First-principles data

cubic CoRh in Pm3̄m; DFT (PBE) (remark: doubtful); density of states within about 0.2 eV of the Fermi energy: 1.398 states/eV per atom
hexagonal Fe₆Ge₃LuSi₃ in P6̄m2, spin-paired calculation; DFT (PBE) (remark: doubtful); density of states within about 0.4 eV of the Fermi energy: 1.254 states/eV per atom
monoclinic C₂Ge₂PbSi₃ in Pm; DFT (PBEsol); density of states within about 0.2 eV of the Fermi energy: 0.071 states/eV per atom
hexagonal AgBaBi in P6₃/mmc; MACE-MPA-0 (machine-learned potential); enthalpy of formation: -0.67 eV per atom
W2S3Se in P3m1, -2.4% biaxial strain in the (0001) plane; PBE0@PBE; calculated bandgap: 1.97 eV
zinc-blende gallium monophosphide, uniaxial strain ε = +2% along [110]; r2SCAN meta-GGA; CBM effective mass: 0.33 m₀ [experiment: unstrained GaP (F-43m): electron mass = 0.254 m_e]
monoclinic HfSSe in P2/m, uniaxial strain ε = +1% along [001]; GLLB-SC; calculated smallest valence-to-conduction band gap at the same k-point: 1.377 eV
cubic HfNiSn (hafnium nickel stannide) in F4̄3m, fixed HfPdSn cell; DFT-LDA; hole eff. mass (directional harmonic avg.): 0.520 m₀; maximum local spin moment: 0.000 μB
high quartz (silicon(IV) oxide), uniaxial strain ε = +1.5% along [11̄00]; BKS (force field); strain-induced change in total energy: 1.310 meV atom⁻¹; stress along the uniaxial loading direction (positive for tension): 2.058 GPa
B2 cobalt monoaluminide in Pm3̄m; EAM (force field); volume per atom: 13.1 Å3/atom
trigonal Mg₂O₃Zn in P3̄m1, uniaxial strain ε = +3% along [0001]; DFT (PBE); average strain perpendicular to the loading direction: -0.539 %
hexagonal MoTe₄W in P6̄m2; PET-MAD-S 1.6+D3(BJ) (machine-learned potential) (remark: without LO-TO splitting); highest optical phonon frequency at Γ: 285 cm-1
hexagonal LaPd₅ in P6/mmm; RPBE; calculated bandgap: 0.00 eV
orthorhombic Ge₂O₆SiZr in Pmm2; SevenNet-0 (machine-learned potential); lowest zone-center optical phonon frequency (negative if imaginary): -272.5 cm-1
orthorhombic GaInTe₂ in I222; DFT (PBE); enthalpy of formation: -0.26 eV per atom
tetragonal AGS; DFT (PBE) (remark: without LO-TO splitting); highest optical phonon frequency at Γ: 332 cm-1 [experiment: highest zone-centre phonon = 368.3 cm⁻¹ (E(TO) mode)]
orthorhombic Bi₂Co₃In₂Pd₃ in Pmm2, (010) biaxial strain, ε_∥ = +2%, ε_⊥ = 0; DFT (PBEsol); ⟨d_NN⟩: 2.547 angstrom; shortest center-to-vertex distance in the Co coordination polyhedron: 2.426 angstrom; longest Co–neighbour distance in the first coordination sphere: 2.957 angstrom
tetragonal Ca₂HfO₆Zr in P4/mmm; PBE0; calculated bandgap: 5.79 eV
Hf3SiO8 in Immm, +1.6% uniaxial strain along [010]; DFT (PBE); strain-induced change in total energy: 3.466 meV atom⁻¹; stress along the uniaxial loading direction (positive for tension): 6.285 GPa
Ru2MoSi6 in Immm; PET-OMat-S (machine-learned potential); lowest zone-center optical phonon frequency (negative if imaginary): 100.8 cm-1
monoclinic B₄GaP₅ in Cm, sheared by +1.2% between the [001] and [010] axes; DFT (PBE); strain-induced change in total energy: 0.653 meV atom⁻¹; σ_shear: 1.317 GPa
rhombohedral Na₇Pt₄Sb in R3m, fixed Pt₄Bi₇Sb cell; DFT (PBEsol); ⟨d_NN⟩: 2.688 angstrom; average distance from the Na site to its 4 nearest neighbors: 2.935 angstrom
MgO in Fm-3m, -2.4% biaxial strain in the (111) plane; DFT (PBE); lowest zone-center optical phonon frequency (negative if imaginary): 408.0 cm-1; mean electronic dielectric constant ε_∞: 3.116; orientationally averaged refractive index in the long-wavelength limit: 1.765; optical anisotropy Δn (n_e − n_o): 0.014 [experiment: unstrained MgO (Fm-3m): refractive index = 1.7227 (polycrystal, at 1000 nm, 293 K); unstrained MgO (rocksalt, Fm-3m): electronic permittivity = 2.95 (single crystal, 295 K, infrared reflectance)]
rock-salt titanium(III) nitride, (001) plane strained biaxially by -4.5%; DFT-LDA; mass per unit volume: 6.066 g/cm³; ⟨d_NN⟩: 1.995 angstrom; shortest center-to-vertex distance in the N coordination polyhedron: 1.995 angstrom; longest N–neighbour distance in the first coordination sphere: 2.129 angstrom; (001) out-of-plane strain: 1.918 % [experiment: unstrained TiN (face-centred cubic, Fm-3m): density = 5.43 g/cm³]